DFT results

Crystal  Space group  Case  Theory  Remark  Result  experimental value
rhombohedral ordered ZnS0.5Se0.5  R-3m, #166  -  MACE-MPA-0 (machine-learned potential)  -  lowest zone-center optical phonon frequency (negative if imaginary) -68.80 cm^-1  -
cubic Fe2LaBaO6  Fm-3m, #225  ε = -3% along [111], all other strain components zero  DFT-PBEsol  -  density of states within about 0.2 eV of the Fermi energy 0.335 states/eV per atom; spin polarization near the Fermi level -48.92 %; largest on-site spin moment 2.653 μ_B; E_strain 11.47 meV/atom; uniaxial stress σ (positive in tension) -10.56 GPa  -
monoclinic PdAgCo2  P2/m, #10  moments aligned ferromagnetically  DFT-PBE  doubtful: it includes the strain energy of another functional's geometry  heat of formation 0.3 eV atom⁻¹  -
NaCl-type InTe  -  +0.5% equibiaxial strain in (001)  DFT (LDA)  -  average volume per atom 28 Å^3/atom  unstrained InTe (Fm-3m): volume 29.22 Å³/atom (diffraction)
delafossite ScCuO2  R-3m, #166  -  DFT-PBEsol  -  average volume per atom 13 Å^3/atom  volume 12.75 Å³/atom (diffraction)
tetragonal CoVSi2  P4/mmm, #123  -  PET-OMat-S (machine-learned potential)  without LO-TO splitting  ω_max(Γ) 397 cm^-1  -
hexagonal Ir3LaGeSi  P-6m2, #187  -  RPBE  -  density of states within about 0.4 eV of the Fermi energy 0.285 states/eV per atom  -
cubic SnO2  P213, #198  -  DFT (LDA)  doubtful  avg. NN distance r_NN 1.908 Å; average Sn-site bond length (4 nearest neighbors) 1.920 Å  -
Ge3N4  I-43d  -  HSE06@PBE  -  computed min. direct gap 3.032 eV  -
Pb2SSe  Fd-3m  -  PET-OMAD-S (machine-learned potential)  -  bulk modulus K 51 GPa  -
orthorhombic SnSrO3  Imma, #74  -  DFT-PBE  -  heat of formation -2.2 eV atom⁻¹  -
monoclinic ordered In0.2Ga0.4Al0.4As  Cm, #8  -  DFT-PBE  -  electron band mass 0.04 m₀  -
orthorhombic AlB3N4  Imm2, #44  P = 6 GPa  GFN1-xTB (tight binding)  -  computed energy band gap 0.3 eV  -
cubic Fe2TaSc  Fm-3m, #225  -  DFT-r2SCAN  -  longitudinal wave velocity of the polycrystalline aggregate 5.798 km/s; transverse sound velocity v_t of the polycrystalline aggregate 3.248 km/s; Debye temperature derived from elastic moduli 444.1 K  -
tetragonal ordered Ge0.5Si0.5S2  P-4m2, #115  -  DFT (LDA)  -  computed energy band gap 1.2 eV  -
Hf2TiSe4Te2  P3m1  -  r2SCAN+D3(BJ)  -  ρ 7.032 g/cm³; avg. NN distance r_NN 2.699 Å; unit-cell parameter a 3.742 Å; unit cell dimension c 19.00 Å; average Ti-site bond length (6 nearest neighbors) 2.596 Å  -